Calculated properties

Calculations on Na₆MgCH₄I₈ in No. 25 with DFT-r2SCAN yield a calculated E_gap of 3.45 eV.
Calculations on GeI2 in P63/mmc with DFT-HSE06 yield a calculated E_gap of 2.15 eV. Measurements on GeI2 (P-3m1) find a band gap of 2.59 eV (optical measurement).
Calculations on Ca₂LaAlO₅ in No. 99 with DFT-HSE06 yield a calculated E_gap of 4.13 eV.
Calculations on TlGeI₂Cl in No. 7 with DFT-HSE06 yield a calculated E_gap of 1.52 eV.
With DFT-r2SCAN, we obtain for ordered Na₀.₅Li₀.₅I in No. 31 a calculated E_gap of 4.23 eV.
Calculations on Ge2(OH)3F in P31m with DD-r2SCANH with spin-orbit coupling yield a calculated E_gap of 5.35 eV.
With DFT-r2SCAN, we obtain for ordered LiMg₀.₅Zn₀.₅Pt₂ in No. 141 a calculated E_gap of 0.00 eV.
With DFT-HSE06, we obtain for ICl3 in P-1 a calculated E_gap of 2.58 eV.
With DFT-HSE06, we obtain for RbAgCrO₄ in No. 164 a calculated E_gap of 3.52 eV.
With DFT-HSE06, we obtain for Cs₂Mg(TeO₃)₂ in No. 166 a calculated E_gap of 5.06 eV.
Calculations on Ga₂SiO₅ in No. 2 with PBE0 yield a calculated E_gap of 6.36 eV.
Calculations on BaZn₂P₂ in No. 164 with DFT-HSE06 yield a calculated E_gap of 1.21 eV.
With DFT-HSE06, we obtain for ordered ScCr₂In₀.₅Ga₀.₅ in No. 166 a calculated E_gap of 0.91 eV.
Calculations on KCd4SbP2 in R-3m with DFT-HSE06 yield a calculated E_gap of 0.40 eV.
With DFT-HSE06, we obtain for Ba₄Ti₃SnO₁₂ in No. 160 a calculated E_gap of 4.34 eV.
With DFT-HSE06, we obtain for InCrF₄ in No. 123 a calculated E_gap of 3.99 eV.
Calculations on Cs2NiTe4 in Cmcm with r2SCAN+rVV10 yield a calculated E_gap of 0.38 eV.
Calculations on ordered Ge₀.₅Si₀.₅O₂ in No. 148 with DFT-r2SCAN yield a calculated E_gap of 5.48 eV.
Calculations on ZrI2 in R3m with DFT-HSE06 yield a calculated E_gap of 0.91 eV. When ZrI2 (α (β-MoTe2 type), P21/m) is measured, the band gap is 0.1 eV (approximate, electrical).
Calculations on Li2PtSe2 in Immm with r2SCAN+rVV10 yield a calculated E_gap of 0.85 eV.
Calculations on CsBrCl2 in R-3m with DFT-HSE06 yield a calculated E_gap of 3.62 eV.
With r2SCAN+D4, we obtain for ZnGeP₂S₆ in No. 146 a calculated E_gap of 2.38 eV.
With r2SCAN+D4, we obtain for ordered NBr₀.₅Cl₀.₅ in No. 160 a calculated E_gap of 2.76 eV.
With DFT-r2SCAN, we obtain for FeNiBeSi₂ in No. 156 a calculated E_gap of 0.00 eV.
Calculations on LiAu₅ in No. 189 with DFT-r2SCAN yield a calculated E_gap of 0.00 eV.
Calculations on silicon mononitride in No. 61 with DD-r2SCANH yield a calculated E_gap of 3.99 eV.
With DFT-r2SCAN, we obtain for Rb₂Br₃ClF₂ in No. 160 a calculated E_gap of 2.30 eV.
With DFT-HSE06, we obtain for ZnWN₂ in No. 194 a calculated E_gap of 1.14 eV.
With DFT-HSE06, we obtain for Na₃LuF₆ in No. 146 a calculated E_gap of 8.69 eV.
With GW (G0W0@r2SCAN), we obtain for La₂MgO₄ in No. 139 a calculated E_gap of 4.36 eV.
With DFT-r2SCAN, we obtain for LiNi₃O₄ in No. 139 a calculated E_gap of 0.00 eV.
With evGW0, we obtain for ordered Ba₀.₅Sr₀.₅TiO₃ in No. 160 a calculated E_gap of 4.42 eV. When Ba0.5Sr0.5TiO3 (alloy, Pm-3m) is measured, the optical gap is 3.2 eV (film, spin-coated at 8000 rpm on Si(100), annealed 850 C, reflectance Tauc plot).